DFT results

Calculations on the (11-20) surface of Ga3P2Sb (P3m1) (4.0 Å film) with DFT (PBEsol) yield an electron affinity of 3.76 eV.
Experiment gives Au (fcc, Fm-3m) a mean surface energy of 1.4 J/m². Calculations on the (110) surface of gold (4.3 Å slab) with r2SCAN+SOC (remark: doubtful: it includes the strain energy of another functional's geometry) yield a surface energy of 1.17 J/m².
With DFT (PBEsol), we obtain for ordered Ta0.5Nb0.5SiC2 (#156) a density of states within about 0.4 eV of the Fermi level of 0.368 states/eV per atom.
Measurements on TiN (Fm-3m) find a volume of 9.49 Å³/atom (diffraction). Calculations on rock-salt TiN (Fm-3m) with DFT (PBE) yield a volume of 9.6 Å³ per atom.
With r2SCAN meta-GGA, we obtain for a (11-20) slab of potassium bismuth disulfide (thickness ≈ 10 Å) an electron affinity of 3.01 eV.
With DFT-LDA, we obtain for lead incorporated on the tin sublattice (12-fold site) in quasi-skutterudite Ca3Rh4Sn13 (on 1 of 26 sublattice sites) a density of states within about 0.4 eV of the Fermi level of 0.393 states/eV per atom.
Calculations on MnFe3 (Cmmm) with optB88-vdW yield a volume of 11.2 Å³ per atom.
Calculations on In substituting for Ga (site 5 of 5) in Ga5AlSb6 (P1) (1 in 10) with DFT (PBE) yield a substitution energy of 0.19 eV.
With MACE-MPA-0 (machine-learned potential), we obtain for the (001) surface of PdSe2 (Pa-3) (6.2 Å film) a surface energy of 0.17 J/m².
Calculations on a two-dimensional (2D) nanosheet of Si2GeP3 with DFT (PBEsol) (remark: doubtful: the result may have an error that comes from the set-up or the analysis) yield an ionization potential of 5.76 eV.
With DFT (PBEsol), we obtain for the (001) surface of bismuth orthophosphate (#63) (3.6 Å slab) an electron affinity of 3.96 eV.
Calculations on the (100) surface of CdZn2Te3 (#119) (11.0 Å slab) with HSE06@PBE yield a calculated band gap of 2.30 eV.
With DFT (PBE), we obtain for the (110) surface of zircon-type BNbO4 (4.4 Å slab) an electron affinity of 5.44 eV.
With DFT (PBEsol), we obtain for the (010) surface of ordered GaP0.4As0.4Sb0.2 (#8) (6.0 Å slab) (remark: doubtful: the gap is so narrow that the bands may be crossed or inverted) a calculated smallest direct gap of 0.505 eV.
With DFT (PBE), we obtain for ScAlGa6O12 (#1) a calculated widest gap near the Fermi level of 2.506 eV and a calculated gap between filled and empty levels of 2.506 eV.
With PET-OMAD-S (machine-learned potential), we obtain for AuInSn (#12) a bulk modulus of 62 GPa.
With PBE+D3(BJ), we obtain for a neutral sulfur vacancy in 1T-niobium(IV) sulfide (27-atom supercell at +1% (0001) epitaxial strain) a mean outward shift of the defect site's first shell of neighbours of 0.367 Å and a largest shift of a host atom of 0.393 Å.
Calculations on C substituting for N (site 5 of 6) in ScInAlN3 (P3m1) (1 in 24) with DFT (PBE) yield a substitution energy of 3.77 eV.
With DFT (PBEsol), we obtain for the (11-20) surface of BiSb3 (#160) (6.6 Å slab) an electron affinity of 4.41 eV.
With r2SCAN meta-GGA, we obtain for the (100) surface of Zr2Zn (#139) (6.6 Å slab) a work function of 3.81 eV.
Calculations on the (10-10) surface of Mg2SnZn3S3Se3 (P31m) (12.1 Å film) with r2SCAN meta-GGA yield a calculated band gap of 1.86 eV.
With rev-vdW-DF2, we obtain for ScGeSbTeSe3 (#6) a mean distance from Te to its 3 nearest neighbours of 2.874 Å and a mean distance from Se to its 3 nearest neighbours of 2.728 Å.
With rev-vdW-DF2, we obtain for bismuth incorporated on the tellurium sublattice (site 3 of 3) in ordered MoS0.5Te1.5 (#44) (16.7% Bi substitution) a calculated gap between filled and empty levels of 0.000 eV.
Calculations on indium metal (#139) with DFT-LDA yield a density of states within about 0.4 eV of the Fermi level of 0.454 states/eV per atom.
Calculations on a neutral As vacancy (next to 1 B) in Ga2BAs3 (Cm) (30-atom cell) with DFT (PBE) yield a largest shift of a host atom of 0.589 Å.
With PBE+D3(BJ), we obtain for a two-dimensional (2D) nanosheet of SbNbSe4 (#10) (3 layers thick) a density of states within about 0.2 eV of the Fermi level of 0.193 states/eV per atom.
Calculations on a (111) slab of cobalt disilicide (thickness ≈ 12 Å, V substituted for the outermost Si) with revPBE yield a work function of 3.17 eV.
With DFT (PBE), we obtain for a sheet of Al4In2Te3Se3 (remark: doubtful: it includes the strain energy of another functional's geometry) an energy of mixing from In2TeSe and Al2TeSe as such sheets of 3.953 meV/atom.
With revPBE, we obtain for Cu2ScGaO4 (#164) (remark: doubtful: it includes the strain energy of another functional's geometry) a formation energy of -1.69 eV per atom.
With DFT (PBEsol), we obtain for a neutral sulfur vacancy (site 2 of 3) in ordered ZnS0.5Se0.5 (#156) (36-atom cell, μi = μi(pure element)) a formation energy of 3.66 eV.
Calculations on the (100) surface of MoGeSi (Pmn21) (6.7 Å film) with MACE-MPA-0 (machine-learned potential) yield a surface energy of 2.08 J/m².
Calculations on the (11-20) surface of α-ditantalum carbide (#164) (7.7 Å slab) with DFT (PBEsol) yield a surface energy of 3.80 J/m².